DFT results

According to HSE06 hybrid DFT, gold on the copper site (Au_Cu) (5-fold site) in La2PdCu3Zn4 (No. 115) (1/12 substitution) (remark: doubtful: it relaxed to a cell whose proportions differ from the given one's by over 8%) has a density of electronic states g(E) within roughly 0.4 eV on either side of the Fermi level of 0.533 states/eV per atom. According to r2SCAN meta-GGA, Al5Sb3Se3 (No. 25) has an enthalpy of formation of -0.56 eV per atom. According to r2SCAN meta-GGA, Ag2Ga2SeTe3 (No. 5) has a harmonic mean of the directional hole effective masses of 0.178 m₀, a Hill-averaged shear modulus G_H of 17.88 GPa, a Young's modulus E in the Hill approximation of 47.82 GPa, a Poisson's ratio (Hill) of 0.337, a v_L (polycrystal) of 3.537 km/s and a transverse sound velocity v_t of the polycrystalline aggregate of 1.753 km/s. At the r2SCAN meta-GGA level, Zn substituting for Ga (site 3 of 4) in Ga4Al3AsSb6 (Cm) (1 in 12) shows a cell length a of 7.457 Å, a lattice constant b of 4.306 Å, a length of lattice vector c of 24.66 Å, an average bond length at the dopant site (4 nearest neighbors) of 2.615 Å and a volumetric strain based on volume per atom of -0.348 %. According to r2SCAN meta-GGA, Mg2B (No. 164) has a volume of 15.8 Å³ per atom. At the DFT-LDA level, a neutral missing copper atom (V_Cu) (next to 8 Al and 3 Co) in RuCoCu2Al6 (No. 156) (30 atoms/cell) shows a density of electronic states g(E) within roughly 0.4 eV on either side of the Fermi level of 0.390 states/eV per atom. At the WC level, the Hg3S2Se (11-20) surface (No. 156) (d_slab = 8.4 Å) (remark: doubtful: the cells may differ in a second way, such as a distortion that only some of them made, so their differences needn't come from the stated change) shows an E_vac − E_VBM of 5.39 eV. According to DFT (PBEsol), a neutral N vacancy (site 5 of 5) in Ti5NbCN5 (P3m1) (48-atom cell) (remark: doubtful: the k-mesh, or the interpolation on it, may be too coarse) has a density of electronic states g(E) within roughly 0.4 eV on either side of the Fermi level of 0.386 states/eV per atom. According to DFT-LDA, arsenic on the oxygen site (As_O) (next to 1 W) in huanzalaite (magnesium tungstate) (1/16 substitution) (remark: doubtful: it includes the strain energy of another functional's geometry) has an energy of substitution of 8.05 eV. At the DFT (PBEsol) level, indium on the aluminum site (In_Al) in B2 cobalt aluminide (No. 221) (1/16 substitution) shows an energy of substitution of 2.07 eV. According to r²SCANh, Cu4Zn2Si2TeSe7 (No. 9) (pair in the middle configuration) (remark: doubtful: it includes the strain energy of another functional's geometry) has a pair interaction energy (negative = attractive) of -0.051 eV. According to BEEF-vdW, the Ba3Al2Sn2 (100) surface (No. 71) (d_slab = 11.4 Å) (remark: doubtful: it includes the strain energy of another functional's geometry) has a surface energy of 0.72 J m⁻². According to r2SCAN meta-GGA, Y5Ru4Ga (No. 123) has an enthalpy of formation of -0.41 eV per atom. At the SCAN+rVV10 level, the MgSc3Pd2 (110) surface (No. 123) (d_slab = 11.9 Å) (remark: doubtful: it includes the strain energy of another functional's geometry) shows a surface energy of 1.39 J m⁻². At the TASK level, Sn2SiS4 (Cm) (remark: doubtful: the cells may differ in a second way, such as a distortion that only some of them made, so their differences needn't come from the stated change) shows a harmonic mean of the directional hole effective masses of 0.750 m₀. At the r2SCAN meta-GGA level, Hf3Sc3Rh4In6 (Amm2) shows an enthalpy of formation of -0.71 eV per atom. At the HSE06 hybrid DFT level, Ga14Al2SiAs15 (No. 5) shows a calculated max. energy gap near E_F of 1.451 eV and a calculated gap between the highest occupied and lowest unoccupied levels of 0.000 eV. According to DFT-LDA, CoRh3Cu4Al8 (Imm2) (remark: doubtful: it includes the strain energy of another functional's geometry) has an enthalpy of mixing ΔH_mix from the Cmme end members RhCuAl2 and CoCuAl2 of 5.089 meV atom⁻¹. According to r2SCAN meta-GGA, silicon on the phosphorus site (Si_P) (next to 4 In) in In2AlN2P (No. 6) (1/4 substitution) has a cell length a of 6.334 Å, a lattice constant b of 3.475 Å, a length of lattice vector c of 9.000 Å, an average bond length at the dopant site (4 nearest neighbors) of 2.453 Å and a volumetric strain based on volume per atom of 0.054 %. At the M08-SO level, Mg2FeTaO6 (No. 146) (remark: not the ground state) shows a calculated max. energy gap near E_F of 7.840 eV, a calculated gap between the highest occupied and lowest unoccupied levels of 7.840 eV and a max. atomic spin moment m_s of 4.361 μB. According to DD-r²SCANH, the neutral argon interstitial (Ar_i) in HgGa2Se2Te2 (No. 5) (35 atoms/cell) has a calculated max. energy gap near E_F of 1.607 eV and a calculated gap between the highest occupied and lowest unoccupied levels of 1.607 eV. According to SCAN0, Ag2CdSnS3Se (Cm) has a calculated max. energy gap near E_F of 2.026 eV and a calculated gap between the highest occupied and lowest unoccupied levels of 2.026 eV. Experiment gives Ca2AuN (Cmcm) a volume of 19.89 Å³/atom (diffraction). At the r2SCAN meta-GGA level, Ca2AuN (No. 63) shows a volume of 19.8 Å³ per atom. According to r²SCAN+D4, the (100) surface of Cs2Rb2OAt2 (I4/mmm) (5.7 Å film) has a conduction band minimum below the vacuum level of 1.34 eV. According to DFT (PBEsol), the (010) surface of Cu2NiO3 (Pmmn) (9.3 Å film) (remark: not the ground state; doubtful) has a net magnetic moment μ of 0.20 μB per atom. At the HSEsol level, Au3CuSn3 (R-3) shows a calculated E_gap of 0.00 eV. At the r²SCAN+rVV10+SOC level, a neutral Ga vacancy (4-fold site) in La2Rh4ZnGa3 (P-4m2) (30-atom cell) (remark: doubtful: the cell's symmetry or starting geometry may have kept it from a lower structure) shows a density of electronic states g(E) within roughly 0.4 eV on either side of the Fermi level of 0.461 states/eV per atom. At the DFT (PBEsol) level, a neutral tin antisite on the indium site (Sn_In) (site 3 of 4) in In9Sn2Bi (No. 123) (24-atom supercell, elemental reference states) shows a formation enthalpy of -0.01 eV. At the r2SCAN meta-GGA level, Hg substituting for Zn in La2Ir4ZnGe3 (P-4m2) (1 in 4) shows a cell length a of 4.252 Å, a length of lattice vector c of 10.40 Å, an average bond length at the dopant site (4 nearest neighbors) of 2.661 Å and a volumetric strain based on volume per atom of 1.012 %. At the HISS level, the KTcO3 (001) surface (No. 11) (d_slab = 13.0 Å) shows a conduction band minimum below the vacuum level of 2.00 eV. According to r²SCAN+SOC, the W6Ag (10-10) surface (No. 148) (d_slab = 10.3 Å) (remark: doubtful: it includes the strain energy of another functional's geometry) has a surface energy of 2.86 J m⁻². At the DD-r²SCANH level, Zr substituting for Bi in Bi6TeO12 (R-3) (1 in 12) shows a calculated max. energy gap near E_F of 2.132 eV, a calculated gap between the highest occupied and lowest unoccupied levels of 2.132 eV, a total magnetization of the cell of 1 μB and a max. atomic spin moment m_s of 0.165 μB.